Computed values

We ran DFT (PBEsol) on MgCd2Zn3Te6 (Cm) and found that its formation energy from the elements is -0.45 eV atom⁻¹.
We ran rev-vdW-DF2 on monoclinic SnZrS$_{2}$Te$_{2}$ (Cm) (remark: without LO-TO splitting) and found that its top zone-centre optical mode is 309 1/cm.
When LuGa2N3 (Imm2) is calculated with SevenNet-0+D3(BJ) (machine-learned potential), the formation energy from the elements is -0.92 eV atom⁻¹.
We ran SevenNet-l3i5 (machine-learned potential) on tetragonal LaAg$_{2}$Ga$_{2}$ (I4/mmm) (remark: doubtful: it relaxed to a cell whose proportions differ from the given one's by over 8%) and found that its lowest zone-center optical phonon frequency (negative if imaginary) is 68.43 1/cm.
When trigonal SrGa$_{2}$Ge$_{2}$O$_{8}$ (P$\bar{3}$) is calculated with r2SCAN meta-GGA, the atomic volume is 15.2 Å^3/atom. Experimentally, SrGa2Ge2O8 (P21/c) has a volume of 14.68 Å³/atom (diffraction).
When tetragonal CaRhGa$_{3}$ (I4mm) is calculated with r2SCAN meta-GGA, the resistivity ρ at 300 K is 28.7 micro-ohm cm.
We ran DSH+SOC on monoclinic ordered Hf$_{0.5}$Zr$_{0.5}$O$_{2}$ (Pc) and found that its calculated lowest direct bandgap is 6.906 eV.
When monoclinic NiAl$_{5}$ (C2/m) is calculated with DFT (PBEsol), the N(E) within ~0.2 eV of E$_{F}$ is 0.395 states/eV per atom, the polycrystalline shear modulus in the Voigt-Reuss-Hill approximation is 45.41 GPa, the VRH Young's modulus is 119.4 GPa, the Hill-averaged Poisson ratio is 0.315, the polycrystalline P-wave velocity is 6.765 km s⁻¹ and the transverse acoustic velocity v$_{T}$ in polycrystalline form is 3.518 km s⁻¹.